LDA gives NbIrGa5 in P4/mmm (at 15 GPa) a volume per atom of 14.6 Å³/atom.
N12 gives trigonal In2Al4N3P3 in P3m1 a volume per atom of 16.2 Å³/atom.
MS2 predicts that orthorhombic NbMo in Cmmm has a volume per atom of 16.7 Å³/atom.
r²SCAN+D3(BJ) gives monoclinic C4H9PO4Se in Pc a volume per atom of 11.0 Å³/atom.
GGA-PBEsol predicts that monoclinic Rb2TeBr2Cl2I2 in C2/m (-1.5% uniaxial strain along [010]) has a volume per atom of 35.6 Å³/atom.
PET-OMat-S+D3(BJ) (machine-learned potential) gives hexagonal WSSe in P-6m2 a volume per atom of 18.7 Å³/atom.
GGA-PBEsol gives orthorhombic NiAg in Pmma a volume per atom of 13.5 Å³/atom.
HSE06 gives Heusler MnCo2Sb in Fm-3m a volume per atom of 13.4 Å³/atom.
MACE-MPA-0 (machine-learned potential) gives monoclinic MgCd3Zn2O6 in Cm a volume per atom of 14.5 Å³/atom.
PET-OMat-S (machine-learned potential) gives tetragonal PbGe3 in I-42d a volume per atom of 28.3 Å³/atom.
rev-vdW-DF2 gives triclinic Hf3PtSe8 in P1 a volume per atom of 24.1 Å³/atom.
r²SCANh predicts that Ca2CdSeO6 in Fm-3m has a volume per atom of 12.2 Å³/atom.
PET-OMAD-S (machine-learned potential) gives Bi3Sb2Se2 in C2/m a volume per atom of 31.1 Å³/atom.
Stillinger-Weber (force field) predicts that Cd5Zn2S6Se in R3m (-2% uniaxial strain along [0001]) has a volume per atom of 23.5 Å³/atom.
PET-OMat-S (machine-learned potential) predicts that VPd4Au3 in Fmmm (-1% biaxial strain in the (001) plane) has a volume per atom of 15.9 Å³/atom.
rVV10 predicts that monoclinic C14H4S12 in P2_1 has a volume per atom of 15.7 Å³/atom. Experiment gives it a volume of 16.21 Å³/atom (210 K, diffraction).
GGA-PBEsol gives PbGe3SSe3 in Cm (-0.75% uniaxial strain along [010]) a volume per atom of 22.9 Å³/atom.
HSE06 gives ZnAl2O4 spinel in Fd-3m a volume per atom of 9.5 Å³/atom. When it is measured, the volume is 9.44 Å³/atom (diffraction).
HSE06 gives monoclinic Cu2CdGeSe2Te2 in C2 (-0.8% biaxial strain in the (010) plane) a volume per atom of 25.8 Å³/atom.
HSE06 predicts that orthorhombic Na6O2ClBr in Cmmm has a volume per atom of 18.5 Å³/atom.
r²SCAN gives cubic Rb3CoH6 in Fm-3m (+1.2% biaxial strain in the (111) plane) a volume per atom of 15.6 Å³/atom.
HSE06 predicts that orthorhombic VRuCoPt in Pmmm has a volume per atom of 12.7 Å³/atom.
HSE06+D3(BJ) gives triclinic C12H8N2Te4 in P-1 (-1% biaxial strain in the (001) plane) a volume per atom of 12.3 Å³/atom.
GGA-PBEsol predicts that tetragonal Zr2N2O in I4/mmm has a volume per atom of 17.6 Å³/atom.
HSE06 predicts that monoclinic Ta2IrAl5 in C2/m has a volume per atom of 15.8 Å³/atom.
GGA-PBEsol predicts that Gd6GeTe3Se2 in C2/m (remark: not the ground state) has a volume per atom of 26.7 Å³/atom.
GGA-PBEsol gives trigonal B6NP4As in P3m1 a volume per atom of 11.0 Å³/atom.
PET-OMat-S (machine-learned potential) gives orthorhombic VPSe in Immm (+2.25% biaxial strain in the (001) plane) a volume per atom of 15.8 Å³/atom.
optPBE-vdW predicts that Ge2Si3C7 in Amm2 (at 1 GPa) has a volume per atom of 13.7 Å³/atom.
r²SCAN+D3(BJ) gives orthorhombic Ti2I5Br in Amm2 (+3% biaxial strain in the (001) plane) a volume per atom of 36.3 Å³/atom.
r²SCAN predicts that TiNb2TaC4 in P2/m has a volume per atom of 11.0 Å³/atom.
PET-OMAD-S (machine-learned potential) gives cubic Hf6SnSi in Pm-3 a volume per atom of 20.0 Å³/atom.